Computed values

crystal & space group & case & method & remark & result & expt. \\
\hline
GaAl3Ag4Mg4Ba4 & R3m, rhombohedral & - & PET-OMAD-S (machine-learned potential) & - & shear modulus (Hill average) 14.64 GPa; Young's modulus (Hill average) 38.21 GPa; elastic constant C11 76.19 GPa; elastic constant C12 27.59 GPa; elastic constant C13 13.64 GPa; elastic constant C33 45.95 GPa & - \\
GaCdSbTe & R3m, rhombohedral & - & r²SCAN+D3(BJ) & doubtful: the gap is so narrow that the bands may be inverted & hole mass (harmonic mean over directions) 0.054 m_e & - \\
intermetallic V3Mo4 & R-3, rhombohedral & neutral missing vanadium atom, 28-atom simulation cell & r²SCAN & - & density of states within about 0.4 eV of the Fermi level 0.789 states/eV per atom & - \\
intermetallic RhPd & - & (0001)-oriented film, ~9 Å thick ({0001} of the parent hexagonal lattice), outermost Pd replaced by Li & LDA & - & work function 2.86 eV & - \\
indium gallium phosphide InGa7P8 & R3m, rhombohedral & Te substitutional on P (site 3 of 8), 1 out of 24 & HSE & - & substitution energy 1.73 eV & - \\
intermetallic Ta4Nb & I4/m, tetragonal & - & PET-OMat-S (machine-learned potential) & - & shear modulus (Hill average) 30.02 GPa; Young's modulus (Hill average) 85.42 GPa; elastic constant C11 225.7 GPa; elastic constant C12 165.2 GPa; elastic constant C13 161.4 GPa; elastic constant C33 228.0 GPa & - \\
Cd5ZnS4Se2 & Pmm2 & neutral S vacancy (site 2 of 3), 24-atom cell, from the pure elements & HSE & doubtful: it includes the strain energy of another functional's geometry & formation energy 2.96 eV & - \\
YSc3Pd8Cu4 & Immm & - & GGA-PBEsol & - & volume 15.3 Å³/atom & - \\
vanadium gallium carbide V2GaC & P63/mmc, hexagonal & Se substitutional on C, 1 out of 8 & r²SCAN & - & substitution energy 4.05 eV & - \\
tantalum vanadium sulfide Ta3V2S8 & C2/m, monoclinic & - & PET-OMat-S (machine-learned potential) & - & formation energy -0.98 eV/atom & - \\
Zr6NbC7 & R-3m & neutral C vacancy (site 4 of 4), 42-atom cell & GGA-PBEsol & - & density of states within about 0.4 eV of the Fermi level 0.238 states/eV per atom & - \\
NbV3Mo2Si4 & Amm2 & - & GGA-PBEsol & - & density of states within about 0.4 eV of the Fermi level 0.784 states/eV per atom; energy of mixing from Nb2MoSi2 and V2MoSi2 in the P4/mbm structure 16.86 meV/atom & - \\
HgTl2SiSe4 & I-42m, tetragonal & - & WC & doubtful: it includes the strain energy of another functional's geometry & formation energy -0.36 eV/atom & - \\
copper manganese zirconium sulfide Cu2MnZrS4 & Fmm2, orthorhombic & - & GGA-PBEsol & - & lattice constant a 7.629 Å; lattice constant b 7.645 Å; lattice constant c 10.65 Å & - \\
chalcopyrite lithium aluminum telluride (110) & - & 11.2 Å slab & LDA & - & electron affinity 3.80 eV & - \\
calcium chloride & Pbcn, orthorhombic & Bi substitutional on Ca, 1 out of 8 & GGA-PBEsol & - & net spin moment of the cell 1 μB; largest spin moment on one atom 0.404 μB & - \\
antiferrodistortive strontium titanate & - & W substitutional on Ti, 1 out of 8 & HSE & doubtful & calculated widest gap near the Fermi level 3.227 eV & undoped SrTiO3 (perovskite, I4/mcm): band gap 3.26 eV (single crystal, 3 K, optical absorption) \\
WSeTe & Pmmn, orthorhombic & neutral missing Te atom, 24-atom simulation cell & r²SCAN+rVV10 & - & mean outward shift of the defect site's first shell of neighbours -0.131 Å; largest shift of a host atom 0.161 Å & - \\
intermetallic MgLa3Al2 & P-3m1, trigonal & - & MGGAC & - & density of states within about 0.4 eV of the Fermi level 0.585 states/eV per atom & - \\
La2Cu2O5 & Pbam & Cd substituting for Cu, 1 in 8 & GGA-PBEsol & - & density of states within about 0.4 eV of the Fermi level 0.228 states/eV per atom & - \\
Li2ZnGeSe4 & Pc & Sb substituting for Se (site 3 of 4), 1 in 16 & HSE & - & substitution energy 2.41 eV & - \\
intermetallic Rh3CuAl2 & P4/mmm, tetragonal & - & r²SCAN & - & density of states within about 0.4 eV of the Fermi level 0.534 states/eV per atom & - \\
nickel gallium telluride Ni3GaTe2 & P63/mmc, hexagonal & - & SevenNet-0 (machine-learned potential) & doubtful: it includes the strain energy of another functional's geometry & formation energy -0.33 eV/atom & - \\
CdMgSSe & Cm, monoclinic & neutral missing Se atom (next to 3 Cd and 1 Mg), 36-atom cell, chemical potentials of the pure elements & LAK & doubtful: it includes the strain energy of another functional's geometry & formation energy 2.75 eV & - \\